DFT results

formula & symmetry & case & functional & result & experiment \\
\hline
Hg4AsCl4 & C2/m & - & r2SCAN+rVV10 & V/N 26.8 Å3/atom & - \\
wurtzite-derived Mg2SbN3 & Cmc21 & - & HSE06 & heat of formation -0.39 eV per atom & - \\
FeLa2LiO6 & R-3 & - & r2SCAN & calculated Eg^dir 1.50 eV & - \\
V2PO4F & Cc & - & r2SCAN & crystal density 3.74 g cm⁻³; cohesive energy per atom 5.44 eV per atom & - \\
IrZnLi4O6 & C2 & - & HSE06 & HSE06 band gap 1.77 eV & - \\
Na4AgSn4 & I41/a & - & r2SCAN & crystal density 4.75 g cm⁻³; ΔE vs. competing phases 38 meV/atom; cohesive energy per atom 2.44 eV per atom; Fermi-level density of states 0.36 per eV per atom & - \\
MgBiO2Br & P4mm & - & r2SCAN+rVV10 & crystal density 6.06 g cm⁻³; ΔE vs. competing phases 78 meV/atom; cohesive energy per atom 4.20 eV per atom & - \\
Zn21Sr48Ba2 & P2/m & - & r2SCAN & crystal density 3.29 g cm⁻³; ΔE vs. competing phases 32 meV/atom; cohesive energy per atom 1.80 eV per atom; Fermi-level density of states 1.03 per eV per atom & - \\
InHg2K & Fm-3m & - & r2SCAN & crystal density 8.19 g cm⁻³; ΔE vs. competing phases 84 meV/atom; cohesive energy per atom 1.22 eV per atom; Fermi-level density of states 0.46 per eV per atom & - \\
Pt3Th3Sb4 & I-43d & gap: HSE06, wavelength: 589, thickness: 500 & an independent-particle absorption spectrum (r2SCAN+rVV10, shifted to HSE06's gap) & calculated absorption onset relative to the band gap 0.24 eV; spread in the absorption edge across light polarizations 0.00 eV; linear absorption coefficient at a wavelength of 589 nm 72.81 per μm; maximum theoretical power conversion efficiency (PCE) of a solar absorber layer 500 nm thick 25.5 %; index of refraction n for 589 nm light 5.90; optical anisotropy Δn (589 nm) 0.000 & - \\
TlBiHf2O6 & R3 & - & r2SCANh & calculated band-gap energy 3.38 eV & - \\
Cd2NiO5B & Pbam & - & r2SCAN+U & heat of formation -1.59 eV per atom & - \\
Mn5SrO6 & P31m & - & PBE+U & maximum atomic magnetic moment μ_max 4.06 μB; saturation magnetization 0.00 T; energetic preference for ferromagnetism over the lowest-lying alternative ordering -84 meV per magnetic atom & - \\
HfGeTe4 & Cmc21 & - & vdW-DF-cx & V/N 28.5 Å3/atom & volume 29.03 Å³/atom (290 K, diffraction) \\
AlAuS2 & I-42d & - & HSE06 & magnetization M 0.00 μB per atom & - \\
MnNa2Cl6 & P21/c & - & a test of r2SCAN+U's magnetic order (no splitting calculated) & mean AM spin splitting at the HSE06 level 0.000 eV & - \\